Computed values

crystal, symmetry, system, method, remark, result, lab value
BaCaAg2Zn2, "P-3m1, No. 164", -, r²SCAN+SOC, -, energy of formation -0.27 eV per atom, -
Fe4Co3(0001) slab, "R-3m, No. 166", 11.3 Å thick layer, HSEsol, -, net moment 2.54 μB per atom, -
SrCu2Se2(11-20) slab, "P-3m1, No. 164", 6.2 Å thick layer, HSE06, -, surface energy 0.41 J/m², -
Ag2ClF2, Fddd, "(001) surface, 4.7 Å film", optB88-vdW, -, calculated band gap 0.00 eV, -
Sr2Cu2Zn, "C2/m, No. 12", -, HISS, -, calculated band gap 0.00 eV, -
Al2SiTe, I-42d, "(110) surface, 10.5 Å film", r²SCAN, -, surface energy 0.74 J/m², -
Zn2GaPN4(100) slab, "I-4, No. 82", 6.7 Å thick layer, GGA-PBEsol, doubtful: the cell's symmetry or starting geometry may have kept it from a lower structure, ionization potential 6.06 eV, -
scheelite lutetium orthovanadate, -, "Au_V defect, dopant: Au, 12.5%", HSE06, doubtful: the cell's symmetry or starting geometry may have kept it from a lower structure, calculated widest gap near the Fermi level 1.345 eV; calculated gap between filled and empty levels 1.345 eV; net spin moment of the cell 2 μB; largest spin moment on one atom 0.459 μB, "LuVO4 (I41/amd): optical gap = 3.76 eV (at an unstated temperature, by optical absorption, on a single crystal)"
Ag6Cu, "R-3, No. 148", -, LDA, -, density of states within about 0.2 eV of the Fermi level 0.262 states/eV per atom, -
Rb2LiAlH6, "Fm-3m, No. 225", -, HISS, -, calculated band gap 3.83 eV, -
Rh7Pt5, "C2/m, No. 12", "Au_Pt defect (next to 3 Pt and 9 Rh), dopant: Au, 20%", LDA, -, density of states within about 0.4 eV of the Fermi level 1.608 states/eV per atom, -
Ge2PtSe2Te2, "C2/m, No. 12", "atomically thin sheet, 3 ML", rVV10, -, work function 5.32 eV, -
Sn2SbSe4, Fdd2, "(100) surface, 6.9 Å film", r²SCAN, -, density of states within about 0.2 eV of the Fermi level 0.372 states/eV per atom, -
Ti2Sn(001) slab, "Pnma, No. 62", 17.1 Å thick layer, SG4, doubtful: it includes the strain energy of another functional's geometry, surface energy 2.01 J/m², -
Cd4ZnSeTe4, I-4m2, -, GGA-PBEsol, -, calculated widest gap near the Fermi level 0.593 eV; calculated gap between filled and empty levels 0.593 eV, -
melilite-type Ba2CuGe2O7(100) slab, -, 4.2 Å thick layer, HSE06, -, surface energy 0.78 J/m², -